HSE06@PBE run on MoO6W (Pm, monoclinic), sheet, 1 monolayer finished: calculated energy band gap = 2.8 eV
revTPSS run on HfVPt5NiSi8 (Pm) finished: calculated energy band gap = 0.0 eV
HSE06 run on wolframite-type O4ScTa (P2/c, monoclinic) finished: calculated energy band gap = 5.7 eV
HSE06@PBE run on BN (P-6m2, hexagonal), sheet, 2-layer-thick film finished: calculated energy band gap = 5.7 eV [observed: BN (P-6m2): optical gap = 5.83 eV (film, 1 layer, UV-vis absorption)]
PBEsol run on GeSnTe2 (Cm, monoclinic) finished: calculated energy band gap = 0.2 eV
HSE06 run on CdO2Zn (R3m, rhombohedral), (11-20) surface, 3.4 Å slab finished: calculated energy band gap = 2.9 eV
HSE06 run on BiKMg, (100) film, approximately 7 Å thick, indexed in the ordered unit cell, with In on the outermost K sites finished: calculated energy band gap = 0.5 eV
revPBE run on As2Ni, (111) film, roughly 10 angstroms thick finished: calculated energy band gap = 0.0 eV
PBEsol run on Br6MgSn2 (P-31m, trigonal) finished: calculated energy band gap = 1.6 eV
PBE+D3 run on BiK2Rb (Fm-3m, cubic) finished: calculated energy band gap = 0.3 eV
PBE run on Ga2S3 (R-3) finished: calculated energy band gap = 0.2 eV [observed: Ga2S3 (α, monoclinic, Cc): optical gap = 3.44 eV]
HSE06 run on OS3Zn4 (P-43m, cubic) finished: calculated energy band gap = 2.3 eV
r²SCAN0 run on Y2GeI2 (R-3m) finished: calculated energy band gap = 1.4 eV
vdW-DF2 run on NiSi (Pmmn, orthorhombic), (010) surface, 9.8 Å slab finished: calculated energy band gap = 0.0 eV [observed: bulk NiSi (Pnma): band gap = 0 eV (metallic, no gap)]
PBEsol run on N4Si3, (0001) film, thickness ≈ 7 Å, As substituted for the outermost N finished: calculated energy band gap = 1.2 eV
LDA run on H2Ti, (101) film, roughly 8 angstroms thick finished: calculated energy band gap = 0.0 eV
PBE run on B4C (Cm, monoclinic) finished: calculated energy band gap = 2.9 eV [observed: B4C (R-3m): band gap = 2.09 eV (optical measurements)]
HSE06@PBE run on HfZrSiGeO8 (I-4) finished: calculated energy band gap = 6.1 eV
PBE+D3(BJ) run on β-GaSe (P6_3/mmc, hexagonal), sheet, 3-layer-thick film finished: calculated energy band gap = 1.3 eV [observed: GaSe (P63/mmc): band gap = 3.5 eV (film, doped, 1 layer, 77 K, scanning tunnelling spectroscopy)]
HSE06@PBE run on PtSSi (P2_13, cubic), (001) surface, 5.8 Å slab finished: calculated energy band gap = 1.5 eV
PBE+D3 run on Bi2S3 (R-3m, rhombohedral), sheet, 1 monolayer finished: calculated energy band gap = 1.1 eV [observed: bulk Bi2S3 (Pnma): band gap = 1.3 eV (298 K)]
PBEsol run on AsIn, (110) film, thickness ≈ 9 Å, N substituted for the outermost As finished: calculated energy band gap = 0.2 eV
HSE06 run on ScAl5N6 (C2/m), (010) surface, 8.8 Å film finished: calculated energy band gap = 1.9 eV
PBE run on GaInMgO4 (R3m, rhombohedral) finished: calculated energy band gap = 2.1 eV
PBEsol+D3(BJ)+SOC run on Ga2SeTe (R3m, rhombohedral), sheet, 3-layer-thick film finished: calculated energy band gap = 0.4 eV [observed: GaTe0.5Se0.5 (alloy, monoclinic, C2/m): band gap = 1.8 eV (nanostructure, photoluminescence)]
PBEsol run on As3GaIn2 (I-4m2, tetragonal), (100) surface, 8.4 Å slab finished: calculated energy band gap = 0.8 eV
PBEsol run on CuInSe2 (R3m, rhombohedral), (11-20) surface, 8.2 Å slab finished: calculated energy band gap = 0.3 eV [observed: bulk CuInSe2 (chalcopyrite, I-42d): band gap = 1.0 eV (298 K)]
r²SCAN+SOC run on Hf4IrSi8Ti2Zr (Pm, monoclinic) finished: calculated energy band gap = 0.0 eV
r2SCAN run on Sr2TiSnO6 (I4/m), (100) surface, 11.3 Å film finished: calculated energy band gap = 3.2 eV
revPBE run on Mg3O4Zn (P3m1, trigonal), (11-20) surface, 4.8 Å slab finished: calculated energy band gap = 2.6 eV
PBE0@PBE run on ClF3Sr2 (R3m, rhombohedral), (11-20) surface, 6.3 Å slab finished: calculated energy band gap = 6.9 eV
PBEsol0 run on GaInPSb (Pmm2, orthorhombic) (remark: doubtful: the run may have ended in a false, metastable or unconverged electronic or spin state) finished: calculated energy band gap = 0.2 eV